[DFT (PBEsol)] Ba4PoI4 (space group C2/m): computed band gap = 0.0 eV
[hybrid DFT (HSE06)] ZrTaV4 (space group F-43m), neutral V vacancy, 24-atom cell: N(E) within ~0.4 eV of EF = 1.009 states/eV per atom
[hybrid DFT (HSE06)] SrPtWO6 (space group P312), (11-20) surface, 5.2 Å film (remark: doubtful: a missing or small moment may come from starting with too little spin, or none): conduction band minimum below the vacuum level = 5.3 eV
[DFT (r2SCAN)] niobium oxide dibromide, Sb_Nb in a sheet, on 1 of 8 sublattice sites: valence band maximum below the vacuum level = 5.7 eV
[hybrid DFT (HSE06)] Mg2Rh (space group P-62m), Li_Mg (12-fold site), on 1 of 18 sublattice sites: ΔE_sub = 0.4 eV
[vdW-DF3-opt1] Pd7Al3 (space group C2/m): N(E) within ~0.2 eV of EF = 0.300 states/eV per atom
[DFT (PBEsol)] La6SiGe2Se3 (space group C2/m), neutral La vacancy (next to 1 Ge, 3 Se and 2 Si), 36-atom cell, from the pure elements: energy of formation = 5.2 eV
[DFT (PBEsol)] FeCoPt (space group P-6m2): B0 = 233 GPa
[r²SCAN+SOC] SrAuZnSi2 (100) (space group I-4m2), thickness t = 4.3 Å: WF = 3.5 eV
[rVV10] Bi10Te3 (space group R-3m), Bi_Te× (6-fold site), Bi-rich case, periodic cell with 52 atoms: energy of formation = 0.4 eV
[DFT (PBEsol)] Ti3Pt (space group Pm-3n), Al substituting for Ti, 1 in 24: N(E) within ~0.4 eV of EF = 1.152 states/eV per atom
[DFT (PBEsol)] YbAu2 (110) (space group I4/mmm), thickness t = 12.9 Å: surface energy = 0.9 J m-2
[mBEEF] ScAl2Si (space group I-4m2): N(E) within ~0.4 eV of EF = 0.338 states/eV per atom
[optB86b-vdW] orthorhombic NiGe (space group Pnma), (001) surface, 11.5 Å film: N(E) within ~0.2 eV of EF = 0.463 states/eV per atom
[HSEsol] La6SnO12 (space group R-3), V_O× (next to 1 Sn), 38-atom supercell: N(E) within ~0.4 eV of EF = 0.713 states/eV per atom
[r²SCAN0] GaAl2AsSb2 (space group P3m1): computed widest band gap in the vicinity of the Fermi level = 1.303 eV, computed HOMO-LUMO gap = 1.303 eV
[DFT (PBEsol)] NiAg2Al4 (space group I4mm), (100) surface, 4.3 Å film: mean nearest-neighbor separation = 2.653 Å, separation of the film's two opposite outermost atomic planes = 2.821 Å, shortest interatomic distance = 2.393 Å
[SevenNet-l3i5 (machine-learned potential)] Ba4CaInAl5 (space group P-6m2), neutral Ba vacancy (14-fold site), 44-atom cell, from the pure elements: energy of formation = 1.2 eV
[SevenNet-l3i5 (machine-learned potential)] CoNiPt2 (space group P-1): Debye characteristic temperature from elastic data = 298.8 K
[rVV10] Pt2S3 (space group C2/m): N(E) within ~0.4 eV of EF = 0.272 states/eV per atom
[hybrid DFT (HSE06)] Y4Bi3 (space group I-43d), Sn substituting for Bi, 1 in 12: ΔE_sub = 0.0 eV
[DFT (PBEsol)] Ba2Pt6BGe (space group R-3m), Cl_B, on 1 of 4 sublattice sites: ΔE_sub = 2.9 eV
[DFT (LDA)] CaAg2Ga (10-10) (space group R-3m), thickness t = 7.8 Å: N(E) within ~0.2 eV of EF = 0.570 states/eV per atom
[DFT (PBEsol)] CaOCl, V_O× in a sheet, 24-atom supercell: computed widest band gap in the vicinity of the Fermi level = 3.175 eV, computed HOMO-LUMO gap = 3.175 eV
[DFT (LDA)] SnAsSe3 (space group R3m), 2D sheet, 1 layer thick (remark: doubtful): WF = 5.1 eV
[DFT (r2SCAN)] MgCd2Zn2Se5 (11-20) (space group R3m), thickness t = 6.2 Å: surface energy = 0.4 J m-2
[PET-MAD-S 1.6 (machine-learned potential)] Ti2Mo5 (space group R-3m) (remark: without LO-TO splitting): top zone-centre optical mode = 270 cm-1
[r²SCAN+rVV10] TlMnAlF6 (space group P312), O_i×, pure-element reservoirs, 27-atom supercell: energy of formation = 0.7 eV
[DFT (r2SCAN)] calcium metatantalate (010) (space group C2/m), thickness t = 3.8 Å: valence band maximum below the vacuum level = 7.5 eV
[hybrid DFT (HSE06)] ordered In0.5Al0.5P (space group Pmm2), O_i×, pure-element reservoirs, 24-atom supercell (remark: doubtful: it includes the strain energy of another functional's geometry): energy of formation = -2.1 eV
[DFT (r2SCAN)] zircon scandium vanadate: atomic volume = 12 Å3/atom; vs measured: volume 11.72 Å³/atom (diffraction)
[DFT (PBEsol)] 2H β-CuCNS, Ti_Cu, on 1 of 8 sublattice sites: unit-cell edge length a = 3.768 Å, lattice parameter c = 10.99 Å, mean shortest interatomic distance from the doping site = 1.982 Å, volumetric strain based on volume per atom = 1.542 %